Computed values

Formula; Space group; Case; Functional; Remark; Result; lab value
LaAu; Pnma; -; PBE0; -; formation energy -0.85 eV/atom; -
AlB2-type chromium diboride; -; -; HSE06+D3; -; formation energy -0.33 eV/atom; formation enthalpy = -130 kJ/mol (298 K)
CoF2; P42/mnm; -; HSE06+D3; D3 may have made this false; formation energy -2.49 eV/atom; formation enthalpy = -666 kJ/mol (tetragonal)
fluorite calcium fluoride; -; -; BLYP; -; "longitudinal speed of sound 6.42 km/s; transverse speed of sound 3.50 km/s; Debye temperature 474 K"; longitudinal speed of sound = 6.68 km/s (fluorite), transverse speed of sound = 3.62 km/s (fluorite), Debye temperature = 474 K (representative value)
parascandolaite (potassium magnesium fluoride); -; -; revPBE+D3; -; highest phonon at Γ with LO-TO splitting 532 cm⁻¹; -
Nb2CAs MAX phase; -; -; r²SCANh; -; volume 14.3 Å³/atom; -
iron pyroborate; P-1; -; r2SCAN meta-GGA; -; spin moment of Fe 3.38 μB; -
C15 NdIr2; -; -; GGA-PBE; -; formation energy -0.70 eV/atom; formation enthalpy = -203 kJ/mol (give or take 0.016, by direct synthesis calorimetry)
Mn3Sn; P63/mmc; -; BLYP; -; net magnetic moment 0.53 μB/atom; -
ErBiW2O9; Pnma; -; revPBE; -; "lattice constant a 32.576 Å; lattice constant b 5.731 Å; lattice constant c 4.008 Å"; a = 32.112, b = 5.64, c = 3.958 Å (293 K, diffraction, on the paper's own axes)
γ-TiAl; P4/mmm; -; GGA-PBEsol; -; spin moment of Ti 0.00 μB; -
orthorhombic strontium hafnate; Pnma; -; rev-vdW-DF2; -; "lattice constant a 5.808 Å; lattice constant b 8.175 Å; lattice constant c 5.773 Å"; a = 4.069 Å (perovskite, pseudocubic cell, on the paper's own axes)
CsCl-type ammonium chloride; P-43m; -; B3LYP; -; formation energy -0.56 eV/atom; NH4Cl (solid, Pm-3m): formation enthalpy = -0.5431 eV/atom (298 K)
Ruddlesden-Popper strontium orthotitanate; -; -; DFT-LDA; -; electronic permittivity 5.04; electronic permittivity = 4.5 (powder, infrared reflectivity fit)
EuCdGeSe4; Ama2; -; B3LYP; -; computed band gap 2.17 eV; band gap = 2.25 eV
V2GeC MAX phase; -; -; HSE06+D3; -; formation energy -0.62 eV/atom; -
monoclinic GaTe; C2/m; -; RPBE; it relaxed far from the starting structure; static dielectric constant 8.3; static permittivity = 9.66 (monoclinic, in the basal plane)
ZrSnS3; Pnma; -; r²SCAN+rVV10; the highest polar mode's; TO phonon at Γ 337 cm⁻¹; -
Cs3Cu2I5; Pnma; -; revPBE+D3; -; "lattice constant a 10.177 Å; lattice constant b 11.686 Å; lattice constant c 14.232 Å"; a = 10.174, b = 11.653, c = 14.362 Å (diffraction, on the paper's own axes)
zinc molybdate; P-1; -; HSEsol; -; electronic permittivity 3.33; -
delafossite LaCuO2; R-3m; -; vdW-DF3-opt2; -; volume 18.0 Å³/atom; volume = 18.10 Å³/atom (diffraction)
PbBiO2Cl; Cmcm; -; LAK; -; "lattice constant a 5.727 Å; lattice constant b 12.840 Å; lattice constant c 5.662 Å"; a = 5.627, b = 12.425, c = 5.575 Å (diffraction, on the paper's own axes)
LiCa3OsO6; R-3c; -; optB86b-vdW; in its own antiferromagnetic order; net magnetic moment 0.00 μB/atom; -
RbCu2VS4; Ama2; on the r2SCAN structure; an optimally tuned hybrid with spin-orbit coupling; -; computed band gap 2.52 eV; band gap = 1.45 eV (optical measurement)